First-principles data

Task: estimate the r2SCAN-L result for TiIr₃Ga₂ (space group No. 123) (at a pressure of 5 GPa).
Answer: volume 14.1 Å³/atom

Task: estimate the r2SCAN meta-GGA result for Ba2Al2O5 (space group P4/mmm) (at 20 GPa).
Answer: volume 11.9 Å³/atom

Task: estimate the rVV10 result for Mn₃Sn (space group No. 194).
Answer: D(E) averaged from about 0.2 eV below to about 0.2 eV above E_F 0.881 states/eV per atom, spin polarization around the Fermi energy 5.37 %, largest single-site spin moment (m_max) 1.699 μB, magnetocrystalline anisotropy energy E_MCA (positive favors an easy axis) -0.052 meV atom⁻¹, uniaxial magnetocrystalline anisotropy constant K_u (positive for easy axis) -0.594 MJ/m³ and orbital moment m_orb of the most strongly magnetic element 0.023 μB
Measurements on it find an ordered moment of 3 μB (for Mn, by neutron diffraction).

Q: What does r2SCAN meta-GGA give for TiAu₂ (space group No. 139)?
A: The D(E) averaged from about 0.2 eV below to about 0.2 eV above E_F is 0.458 states/eV per atom, the mean magnitude of the group velocity on the Fermi surface is 3.291 10⁵ m/s, the spin polarization around the Fermi energy is 45.16 % and the largest single-site spin moment (m_max) is 0.440 μB.

Task: estimate the DFT-LDA result for ReSSe (space group No. 160).
Answer: D(E) averaged from about 0.2 eV below to about 0.2 eV above E_F 0.741 states/eV per atom and mean magnitude of the group velocity on the Fermi surface 3.302 10⁵ m/s

Task: estimate the GGA-PBEsol result for CeAuGe (space group No. 186) (biaxially strained by -0.8% in the (112̄0) plane).
Answer: spin polarization around the Fermi energy 86.22 %, largest single-site spin moment (m_max) 0.801 μB, strain energy 1.520 meV atom⁻¹ and mean in-plane normal stress in the tension-positive convention -1.195 GPa
In the lab, unstrained CeAuGe (P63mc) shows an ordered moment of 1.05 μB (for Ce, 1.5 K, neutron powder diffraction).

Task: estimate the r2SCAN meta-GGA result for TaW₅Mo (space group No. 42) (biaxially strained by -1.5% in the (001) plane).
Answer: largest Ta–ligand distance in the first coordination shell 2.821 angstrom and perpendicular strain ε_⊥ along the (001) normal 1.307 %

Task: estimate the GGA-PBEsol result for BeNa₂GeO₄ (space group No. 82).
Answer: stiffness matrix element C33 84.56 GPa, stiffness matrix element C44 66.13 GPa, Voigt-Reuss-Hill Poisson ratio ν_VRH 0.282, longitudinal sound velocity v_l (polycrystalline) 6.372 km/s, polycrystalline transverse sound velocity 3.510 km/s and θ_D from the mean sound velocity 520.4 K

Task: estimate the HSE06 hybrid DFT result for Rh₂NiAl₄ (space group No. 166).
Answer: D(E) averaged from about 0.2 eV below to about 0.2 eV above E_F 0.205 states/eV per atom, G_VRH 86.08 GPa, polycrystalline Young's modulus (Hill) 220.4 GPa, stiffness matrix element C11 296.2 GPa, stiffness matrix element C12 111.9 GPa and stiffness matrix element C13 106.2 GPa

Task: estimate the r2SCAN meta-GGA result for HfZr3Ni2Ge2Si2 (space group Cm).
Answer: lattice parameter along the a axis 9.832 angstrom, unit-cell edge length b 3.900 angstrom, lattice parameter c 9.595 angstrom, crystallographic density D_x 7.885 g/cc, ⟨d_NN⟩ 2.489 angstrom and conventional-cell β 118.1 degrees

Task: estimate the BEEF-vdW result for Pd₂AgCu₃ (space group No. 70).
Answer: ΔH_f -0.06 eV per atom

Task: estimate the LDA (VWN) result for Ta₂WGe₂ (space group No. 127) (biaxially strained by +1.5% in the (001) plane).
Answer: D(E) averaged from about 0.2 eV below to about 0.2 eV above E_F 0.591 states/eV per atom

Task: estimate the vdW-DF2 result for Sr₂Sc₂O₅ (space group No. 123) (uniaxial strain ∥ [100]: -2%).
Answer: calculated VBM–CBM gap 2.05 eV

Task: estimate the HSE06 hybrid DFT result for Ba₄Hf₃Se₁₀ (space group No. 139).
Answer: volume 29.5 Å³/atom

Q: What does r2SCAN meta-GGA give for CdCr2VO6 (space group R3) (R3 order with 12% unlike pairs)?
A: The volume is 10.4 Å³/atom.

Task: estimate the BEEF-vdW result for Mn6NiBi2 (space group P-62m) (remark: not the ground state).
Answer: ΔH_f 0.31 eV per atom

Q: What does rev-vdW-DF2 give for InGa₇Se₅S₃ (space group No. 156)?
A: The reciprocal of the direction-averaged inverse hole effective mass is 0.264 m_e.

Q: What does r2SCAN meta-GGA give for Au2Ag3 (space group R-3m)?
A: The ΔH_f is -0.05 eV per atom.

Task: estimate the PET-OMat-S (machine-learned potential) result for Ag₂HfS₂Se (space group No. 12) (uniaxial strain ∥ [010]: +1%).
Answer: volume 23.8 Å³/atom

Task: estimate the r2SCAN meta-GGA result for B2 PdAl (biaxially strained by +0.8% in the (001) plane) (remark: doubtful: the k-mesh, or the interpolation on it, may be too coarse).
Answer: crystallographic density D_x 7.775 g/cc, ⟨d_NN⟩ 2.645 angstrom, shortest Al–neighbor distance in the first coordination shell 2.645 angstrom, largest Al–ligand distance in the first coordination shell 2.645 angstrom and perpendicular strain ε_⊥ along the (001) normal -1.324 %
As measured, unstrained PdAl (cubic, Pm-3m) has a density of 7.812 g/cm³ (phase stable above 1128 K, X-ray).

Q: What does r2SCAN0 give for monoclinic Cu₂GeS₃ (space group No. 9) ([001]–[010] shear strain: +3.38%)?
A: The calculated VBM–CBM gap is 2.24 eV.
When unstrained Cu2GeS3 (Cc) is measured, the band gap is 1.59 eV (exciton photoluminescence).

Task: estimate the MACE-MPA-0 (machine-learned potential) result for RbIrBiO6 (space group P312).
Answer: G_VRH 9.59 GPa, polycrystalline Young's modulus (Hill) 25.83 GPa, stiffness matrix element C11 77.22 GPa, stiffness matrix element C12 49.50 GPa, stiffness matrix element C13 10.18 GPa and stiffness matrix element C33 23.43 GPa

Task: estimate the r2SCAN meta-GGA result for YbNi2Ge2 (space group I4/mmm) (+1.5% uniaxial strain along [001]).
Answer: volume 15.9 Å³/atom

Q: What does HSE06 hybrid DFT give for HfTi₂PdNi₃P₄ (space group No. 6) (at a pressure of 8 GPa)?
A: The volume is 13.5 Å³/atom.